Computed values

When Sn₂Pb₃Si₃ (Cmm2) is calculated with PET-MAD-S 1.6 (machine-learned potential) (remark: without LO-TO splitting), the highest phonon wavenumber at q = 0 (without LO–TO splitting) is 394 cm-1.
When Nb₄Mn (I4/m) is calculated with r2SCAN (remark: without LO-TO splitting), the highest phonon wavenumber at q = 0 (without LO–TO splitting) is 254 cm-1.
When PdSi₂ (I4/mcm) (keeping the CoSi₂ lattice) is calculated with SevenNet-0 (machine-learned potential) (remark: without LO-TO splitting), the highest phonon wavenumber at q = 0 (without LO–TO splitting) is 575 cm-1.
We ran SevenNet-l3i5 (machine-learned potential) on damiaoite (PtIn₂) (remark: without LO-TO splitting) and found that its highest phonon wavenumber at q = 0 (without LO–TO splitting) is 119 cm-1.
We ran MEAM (force field) on L12 Pt3Ni (Pm-3m) (+4.5% shear strain between [110] and [001]) (remark: without LO-TO splitting) and found that its highest phonon wavenumber at q = 0 (without LO–TO splitting) is 218 cm-1.
When AgCuF₆ (R-3) is calculated with HSE06 (remark: without LO-TO splitting), the highest phonon wavenumber at q = 0 (without LO–TO splitting) is 553 cm-1.
When FeN₂ (Pnnm) (keeping the RuN₂ lattice) is calculated with SevenNet-l3i5 (machine-learned potential) (remark: without LO-TO splitting), the highest phonon wavenumber at q = 0 (without LO–TO splitting) is 1294 cm-1.
As measured, Sb2Se3 (Pnma) has a highest zone-centre phonon of 213 cm⁻¹ (at 300 K, by Raman spectroscopy, on a single crystal). We ran rev-vdW-DF2 on Sb₂Se₃ (P-3m1) (remark: without LO-TO splitting) and found that its highest phonon wavenumber at q = 0 (without LO–TO splitting) is 202 cm-1.
Experimentally, unstrained Ge3N4 (Fd-3m) has a highest zone-centre phonon of 854 cm⁻¹ (polycrystal, Raman). We ran r2SCAN on α-Ge₃N₄ (uniaxially strained by +1.2% along [11-20]) (remark: without LO-TO splitting) and found that its highest phonon wavenumber at q = 0 (without LO–TO splitting) is 897 cm-1.
We ran PET-OMAD-S (machine-learned potential) on Cd₄PbSTe₄ (R3m) (remark: without LO-TO splitting) and found that its highest phonon wavenumber at q = 0 (without LO–TO splitting) is 255 cm-1.
We ran r2SCAN on MgSc₂O₄ (R3m) (remark: without LO-TO splitting) and found that its highest phonon wavenumber at q = 0 (without LO–TO splitting) is 681 cm-1.
We ran HSE06 on NiCo₂Cd₃ (P4/mmm) (keeping the NiCo₂Al₃ lattice) (remark: doubtful; without LO-TO splitting) and found that its highest phonon wavenumber at q = 0 (without LO–TO splitting) is 351 cm-1.
In experiments on HgTe (zinc blende, F-43m), the highest zone-centre phonon is 116 cm⁻¹ (film, 1.5 K, resonant Raman scattering). When cinnabar HgTe is calculated with optB88-vdW (remark: without LO-TO splitting), the highest phonon wavenumber at q = 0 (without LO–TO splitting) is 156 cm-1.
When Pd₅SnGe (P4/mmm) is calculated with MACE-MPA-0 (machine-learned potential) (remark: without LO-TO splitting), the highest phonon wavenumber at q = 0 (without LO–TO splitting) is 224 cm-1.
We ran MACE-MPA-0 (machine-learned potential) on RuAgO4 (I-4) (remark: without LO-TO splitting) and found that its highest phonon wavenumber at q = 0 (without LO–TO splitting) is 756 cm-1.
We ran PET-OMat-S (machine-learned potential) on Zn₄STe₃ (Amm2) (remark: without LO-TO splitting) and found that its highest phonon wavenumber at q = 0 (without LO–TO splitting) is 243 cm-1.
When Hf₂ZrPb₃ (Cmmm) is calculated with HISS (remark: without LO-TO splitting), the highest phonon wavenumber at q = 0 (without LO–TO splitting) is 206 cm-1.
When As₄Se₃ (R-3m) (uniaxially strained by +0.75% along [1-100]) is calculated with rev-vdW-DF2 (remark: without LO-TO splitting), the highest phonon wavenumber at q = 0 (without LO–TO splitting) is 259 cm-1.
We ran PET-MAD-S 1.6 (machine-learned potential) on Sr5CaO6 (C2/m) (remark: without LO-TO splitting) and found that its highest phonon wavenumber at q = 0 (without LO–TO splitting) is 438 cm-1.
We ran r²SCAN+D3(BJ) on 1T-VSe₂ (uniaxially strained by +1% along [0001]) (remark: without LO-TO splitting) and found that its highest phonon wavenumber at q = 0 (without LO–TO splitting) is 318 cm-1.
We ran HISS on TaSnSe2 (P-6m2) (remark: without LO-TO splitting) and found that its highest phonon wavenumber at q = 0 (without LO–TO splitting) is 297 cm-1.
We ran PET-OMAD-S (machine-learned potential) on Sn₂BO₃Br (P321) (remark: without LO-TO splitting) and found that its highest phonon wavenumber at q = 0 (without LO–TO splitting) is 1183 cm-1.
When Ga₆AlAsSb₆ (Imm2) (uniaxially strained by -1% along [100]) is calculated with PBEsol (remark: without LO-TO splitting), the highest phonon wavenumber at q = 0 (without LO–TO splitting) is 324 cm-1.
We ran HSE06 on RuSi₂ (I4/mcm) (keeping the CoSi₂ lattice) (remark: without LO-TO splitting) and found that its highest phonon wavenumber at q = 0 (without LO–TO splitting) is 565 cm-1.
When HfZr2TaN4 (P3m1) is calculated with PET-OMat-S (machine-learned potential) (remark: without LO-TO splitting), the highest phonon wavenumber at q = 0 (without LO–TO splitting) is 647 cm-1.
When LaCu2HgSi (I4mm) (on the lattice of LaZn2HgSi) is calculated with r2SCAN (remark: without LO-TO splitting), the highest phonon wavenumber at q = 0 (without LO–TO splitting) is 297 cm-1.
When Nb₂TiSnS₈ (P-1) (uniaxially strained by -1.5% along [001]) is calculated with r²SCAN+D3(BJ) (remark: without LO-TO splitting), the highest phonon wavenumber at q = 0 (without LO–TO splitting) is 351 cm-1.
We ran HSE06 on NiPd₃In₂ (P-3m1) (keeping the NiCu₃In₂ lattice) (remark: without LO-TO splitting) and found that its highest phonon wavenumber at q = 0 (without LO–TO splitting) is 236 cm-1.
When Ga₄PSb₃ (Cm) (biaxial ε∥ = -2.4%, (001) plane) is calculated with CHGNet 0.3.0 (machine-learned potential) (remark: without LO-TO splitting), the highest phonon wavenumber at q = 0 (without LO–TO splitting) is 254 cm-1.
We ran PBEsol on AgCu₂PS₄ (Pmn2₁) (biaxial ε∥ = -1.6%, (001) plane) (remark: without LO-TO splitting) and found that its highest phonon wavenumber at q = 0 (without LO–TO splitting) is 505 cm-1.
When LuRhH₆ (R-3m) is calculated with SevenNet-0 (machine-learned potential) (remark: without LO-TO splitting), the highest phonon wavenumber at q = 0 (without LO–TO splitting) is 1881 cm-1.
When Pd₆AgAu₃Sb₂ (Cm) is calculated with PBEsol (remark: without LO-TO splitting), the highest phonon wavenumber at q = 0 (without LO–TO splitting) is 187 cm-1.